Calculations on AlInSe2 (Cc, No. 9) with PET-OMAD-S (machine-learned potential) yield a volume per atom of 25.7 Å3/atom.

Calculations on HgSbP (P3m1, No. 156) with HSE12s+SOC yield a calculated band gap Eg of 0.00 eV.

With TPSS, we obtain for Ru3TaSi2 (P4/mmm, No. 123) a volume per atom of 13.5 Å3/atom.

Calculations on osmium tetroxide (I-42m, No. 121) (under 8 GPa) with DFT-LDA yield a lowest optical-branch frequency at the BZ center (negative for an imaginary mode) of 198.3 cm-1.

With r2SCAN+SOC, we obtain for Zn2Pt5Cu (I4/mmm) (on the lattice of Mg2Pt5Cu) (remark: doubtful) a density of electronic states g(E) within roughly 0.2 eV on either side of the Fermi level of 0.566 states/eV per atom.

Calculations on silver chloride (P63mc, No. 186) with WC (remark: without LO-TO splitting) yield a highest-frequency Γ mode without LO–TO splitting of 211 cm-1. In the lab, AgCl (Fm-3m) shows a highest zone-centre phonon of 119 cm⁻¹ (25 K, far-infrared reflection).

Calculations on Al3GaAs4 (P-3m1, No. 164) with DFT (PBEsol) yield an a-axis lattice constant of 3.739 Å, a c of 12.07 Å, a mass per unit volume of 5.117 g/cc and an average nearest-neighbor distance ⟨dNN⟩ of 2.624 Å.

With HSE06+D3(BJ), we obtain for Zr2Hf2S3Se5 (P3m1, No. 156) ((0001) biaxial strain, ε = +1.5%) a volume per atom of 23.3 Å3/atom.

Calculations on V2W4CN (P-3m1, No. 164) with HSE06 hybrid DFT yield a volume per atom of 12.8 Å3/atom.

Calculations on Rh2Mo3W3 (P-4m2, No. 115) with PET-OMat-S (machine-learned potential) yield a C44 of 120.5 GPa and a Poisson's ratio νH in the Hill approximation of 0.391.

With optB88-vdW, we obtain for AlIn2Y (P4/mmm, No. 123) a lowest optical-branch frequency at the BZ center (negative for an imaginary mode) of 80.91 cm-1.

With WC, we obtain for RuZr2N3 (P-3m1, No. 164) (using the Zr2NbN3 cell parameters) a calculated band gap Eg of 0.00 eV.

With r2SCAN+D3(BJ), we obtain for PtPdSe4 (C2/m) a lowest optical-branch frequency at the BZ center (negative for an imaginary mode) of 89.67 cm-1.

With r2SCAN+D3(BJ)-ATM, we obtain for ScCsS2 (P63/mmc, No. 194) (under 1.5 GPa) a calculated direct band gap of 2.947 eV.

With r2SCAN meta-GGA, we obtain for MnKF2Cl2 (P4/mmm, No. 123) a volume per atom of 20.1 Å3/atom.

Calculations on Al4Se3S (Cm, No. 8) with HSE06+D3(BJ) yield a calculated band gap Eg of 1.78 eV.

Calculations on Ba3CaTa2O9 (P-3m1) with OFR2 yield a formation energy per atom of -3.18 eV per atom.

Calculations on IrLaBa (P3m1, No. 156) with DFT (PBEsol) yield a bulk modulus of 22 GPa.

Calculations on niobium gallium carbide MAX phase ((11-20) biaxial strain, ε = +1.2%) with PET-MAD-S 1.6 (machine-learned potential) yield a lowest optical-branch frequency at the BZ center (negative for an imaginary mode) of 74.79 cm-1.

Calculations on AgSbS (C2/m, No. 12) with HSEsol (remark: doubtful: this method may have relaxed the cell to another structure than the given one) yield a calculated direct band gap of 0.707 eV.

Calculations on BaMgCd (P-6m2) (on the lattice of BaMgAg) with PET-OMAD-S (machine-learned potential) (remark: without LO-TO splitting) yield a highest-frequency Γ mode without LO–TO splitting of 226 cm-1.

Calculations on zinc selenide (+3.38% shear, axes [110] and [001]) with DFT (PBEsol) yield a calculated direct band gap of 1.123 eV. When unstrained ZnSe (cubic, F-43m) is measured, the band gap is 2.67 eV (300 K).

Calculations on GeCdSn2SbAs3 (Cm, No. 8) with PET-OMat-S (machine-learned potential) yield a formation energy per atom of 0.02 eV per atom.

Calculations on GaAl3Y4O12 (P-1, No. 2) with r2SCAN meta-GGA yield a lowest optical-branch frequency at the BZ center (negative for an imaginary mode) of 126.6 cm-1.